{"formula": "Li3CuCl4", "sg": "#160", "xc": "DFT-HSE06", "volume [Å³/atom]": 20.4}
{"formula": "MgCdZn2Se3S", "sg": "Cm", "xc": "r²SCAN+D3(BJ)-ATM", "volume [Å³/atom]": 23.9}
{"formula": "rhombohedral caesium germanium chloride", "sg": "#160", "xc": "TPSS", "volume [Å³/atom]": 34.2}
{"formula": "ZrCuAg", "sg": "#107", "xc": "AM05", "volume [Å³/atom]": 16.6}
{"formula": "Hg6S2Te3Se", "sg": "P1", "xc": "r²SCAN+rVV10", "volume [Å³/atom]": 30.5}
{"formula": "AlN", "sg": "Fm-3m", "case": "+1.6% uniaxial strain along [111]", "xc": "MEAM (force field)", "volume [Å³/atom]": 8.7, "measured": "unstrained AlN (P63mc): volume 10.43 Å³/atom (diffraction)"}
{"formula": "FeCoB2", "sg": "#44", "xc": "DFT-PBEsol", "volume [Å³/atom]": 8.3}
{"formula": "Sr2MgAlIn2", "sg": "#8", "xc": "DFT-r2SCAN", "volume [Å³/atom]": 28.9}
{"formula": "CdHg4S2Se3", "sg": "#160", "xc": "DFT-r2SCAN", "volume [Å³/atom]": 28.0}
{"formula": "Ag2GaBSSe3", "sg": "P1", "case": "+1% biaxial strain in the (001) plane", "xc": "DFT-PBEsol", "volume [Å³/atom]": 20.5}
{"formula": "NbNi2", "sg": "#191", "xc": "DFT-HSE06", "volume [Å³/atom]": 12.8}
{"formula": "Ti2Se", "sg": "#194", "xc": "vdW-DF3-opt1", "volume [Å³/atom]": 17.0, "measured": "Ti2Se (Pnnm): volume 16.46 Å³/atom (diffraction)"}
{"formula": "NiAs-type SnCu", "sg": "P63/mmc", "xc": "optB88-vdW", "volume [Å³/atom]": 20.5, "measured": "volume 19.33 Å³/atom (diffraction)"}
{"formula": "Fr2PdH6", "sg": "#225", "xc": "DFT-PBEsol", "volume [Å³/atom]": 20.4}
{"formula": "ordered Sc0.5Al0.5N", "sg": "#123", "case": "under 8 GPa", "xc": "MACE-MPA-0+D3(BJ) (machine-learned potential)", "volume [Å³/atom]": 9.7}
{"formula": "CaInAlTe4", "sg": "#125", "xc": "r²SCAN+D4", "volume [Å³/atom]": 33.2}
{"formula": "Ga2Al2B3P7", "sg": "I-4m2", "xc": "r²SCAN+D3(BJ)-ATM", "volume [Å³/atom]": 16.2}
{"formula": "MgTi2Rh", "sg": "#99", "case": "under 6 GPa", "xc": "HISS", "volume [Å³/atom]": 15.5}
{"formula": "fluorite-type iron disilicide", "case": "(111)-plane biaxial strain: -1%", "xc": "DFT-HSE06", "volume [Å³/atom]": 12.5, "measured": "unstrained FeSi2 (P4/mmm): volume 12.47 Å³/atom (diffraction)"}
{"formula": "V5Cr", "sg": "#123", "xc": "r²SCAN+rVV10", "volume [Å³/atom]": 12.8}
{"formula": "Ca4Zn3HgAs4", "sg": "#1", "xc": "PBE0", "volume [Å³/atom]": 23.7}
{"formula": "copper zinc tin sulfide", "sg": "#121", "xc": "B3PW91", "volume [Å³/atom]": 20.3, "measured": "Cu2ZnSnS4 (I-4): volume 20.02 Å³/atom (293 K, diffraction)"}
{"formula": "Rh3PtAl4", "sg": "#47", "xc": "PET-OMat-S (machine-learned potential)", "volume [Å³/atom]": 13.8}
{"formula": "Hf3Te2", "sg": "#139", "case": "uniaxially strained by +1.5% along [100]", "xc": "rVV10", "volume [Å³/atom]": 25.8}
{"formula": "Ti3Si4C7", "sg": "R3m", "xc": "r²SCAN+rVV10+SOC", "volume [Å³/atom]": 11.4}
{"formula": "Pb2CdS3", "sg": "#71", "xc": "DFT-HSE06", "volume [Å³/atom]": 24.5}
{"formula": "SrPb2O2I2", "sg": "#12", "case": "(001)-plane biaxial strain: +1%", "xc": "r²SCAN+rVV10", "volume [Å³/atom]": 28.5}
{"formula": "ordered Hg0.4Cd0.6", "sg": "#12", "xc": "DFT-PBEsol", "volume [Å³/atom]": 21.9}
{"formula": "SrLaO4", "sg": "#8", "case": "(100)-plane biaxial strain: +1.5%", "xc": "SOGGA", "volume [Å³/atom]": 15.9}
{"formula": "PbMgSnTe3", "sg": "#44", "xc": "MACE-MPA-0 (machine-learned potential)", "volume [Å³/atom]": 31.8}
{"formula": "chalcopyrite MgSiN2", "sg": "I-42d", "xc": "vdW-DF2", "volume [Å³/atom]": 11.0}
{"formula": "Ti2Ag", "sg": "#139", "case": "uniaxially strained by -2% along [100]", "xc": "MACE-MPA-0 (machine-learned potential)", "volume [Å³/atom]": 17.1}